First-principles data

With r2SCAN+U, we obtain for LiCr2F6 (P42/mmc) an enthalpy of formation of -2.9 eV atom⁻¹. With r2SCAN+rVV10, we obtain for vacancy-ordered double perovskite Cs2HfBr6 (Fm-3m) a volume per atom of 35 Å3/atom. With r2SCAN+rVV10, we obtain for BaCuScTe3 (Cmcm) a total magnetic moment per atom of 0.0 μB per atom. Calculations on CuFe2InTe4 (I-42m) with DFT (r2SCAN) yield a volume per atom of 29 Å3/atom. With DFT-PBE, we obtain for BeCO3 (Pna21) a mass density of 2.08 g/cm3, an energy relative to the most stable decomposition products of 44 meV per atom and an atomisation energy per atom of 6.05 eV atom⁻¹. Calculations on Eu(OCN)2 (Fdd2) with r2SCAN+rVV10 yield an enthalpy of formation of -1.2 eV atom⁻¹. Calculations on Li3Cu3V2O8 (Pm) with an optimally tuned hybrid (PBE-based) yield a tuned percentage of short-range HF exchange of 25.2 % and a ⟨r²⟩ − ⟨r⟩² of the Wannier function used for tuning of 2.13 Å². Calculations on LiLuO2 (Cm) with DFT (r2SCAN) yield a volume per atom of 12 Å3/atom. With optB86b-vdW, we obtain for Cs2SrCaBr6 (C2/m) a volume per atom of 38 Å3/atom. With DFT (r2SCAN), we obtain for normal spinel Mg2TiO4 (Fd-3m) a mass density of 3.62 g/cm3, an energy relative to the most stable decomposition products of 0 meV per atom and an atomisation energy per atom of 5.95 eV atom⁻¹. In the lab, it shows a density of 3520 kg/m³ (cubic). With hybrid DFT (HSE06), we obtain for Ba2BiO3I (P2/m) a theoretical min. direct gap of 3.87 eV. With DFT (r2SCAN), we obtain for delta-AgV2O5 an enthalpy of formation of -2.2 eV atom⁻¹. With DFT (r2SCAN), we obtain for Gd3Pt4Si4 (Immm) (remark: the magnetic order is undecided) a total magnetic moment per atom of 0.0 μB per atom. With r2SCAN+U+rVV10, we obtain for MnSbF8 (Cc) a total magnetic moment per atom of 0.0 μB per atom. Calculations on NiPtAl3 (P-3m1) with a learned potential, at 300 K with vibrations, on a structure that the potential relaxed and DFT didn't yield a finite-temperature volume V at 300 K (MLIP, vibrations included) of 14.89 Å3/atom. With r2SCAN+rVV10, we obtain for lithiated spinel LiVO2 a maximum atomic magnetic moment μ_max of 1.39 Bohr magnetons and a saturation magnetization of 0.00 T. With r2SCAN+U+rVV10, we obtain for Mn4AsBr5 (Cm) a mass density of 3.84 g/cm3 and an energy relative to the most stable decomposition products of 46 meV per atom. Calculations on Li5InO4 (C2/m) with DFT (r2SCAN) yield a volume per atom of 9 Å3/atom. Calculations on KTlAl2O4 (R-3m) with DFT (r2SCAN) yield an enthalpy of formation of -2.5 eV atom⁻¹. With DFT-PBE, we obtain for CsAuTe (Cmcm) a total magnetic moment per atom of 0.0 μB per atom. With DFT-PBE, we obtain for Rb3TaSe4 (P-421c) a mass density of 4.10 g/cm3, an energy relative to the most stable decomposition products of -196 meV per atom and an atomisation energy per atom of 3.75 eV atom⁻¹. With DFT (r2SCAN), we obtain for PrMnNi4 (F-43m) (remark: 4f moments left out) a maximum atomic magnetic moment μ_max of 4.23 Bohr magnetons, a saturation magnetization of 0.78 T, an abs(P(EF)) of 71 % and an energy gain of the FM state over the most stable alternative spin configuration of 34 meV per magnetic atom. Calculations on Si5O(PO4)6 (R-3) with DFT (r2SCAN) yield a theoretical band gap Eg of 6.7 eV. Calculations on HoScO2Br2 (P4mm) with r2SCAN+rVV10 (remark: 4f moments left out) yield a total magnetic moment per atom of 0.0 μB per atom. Calculations on KMnO4 (Pnma) (no spin) with DFT (r2SCAN) yield a volume per atom of 15 Å3/atom. Experimentally, KMnO4 (Pnma) has a volume of 16.20 Å³/atom (diffraction). With DFT (r2SCAN), we obtain for Ba4CuO6 (I4/mmm) a total magnetic moment per atom of 0.0 μB per atom. Calculations on ZrTi4N4 (I4/m) with DFT (r2SCAN) yield an incompressibility of 243 GPa. Calculations on arsenopyrite-type OsAsS with DFT (r2SCAN) yield a volume per atom of 16 Å3/atom. Calculations on Ca2ScInSe4 (Cmmm) with r2SCAN+rVV10 yield a mass density of 4.51 g/cm3, an energy relative to the most stable decomposition products of 49 meV per atom and an atomisation energy per atom of 4.58 eV atom⁻¹. Calculations on Zr2TiI6 (P21/m) with r2SCAN+rVV10 yield a volume per atom of 32 Å3/atom. With DFT (r2SCAN), we obtain for LiPrPtSn (F-43m) a mass density of 9.43 g/cm3 and an energy relative to the most stable decomposition products of -5 meV per atom. With r2SCAN+U, we obtain for Sc3V2F15 (Pmm2) a volume per atom of 16 Å3/atom.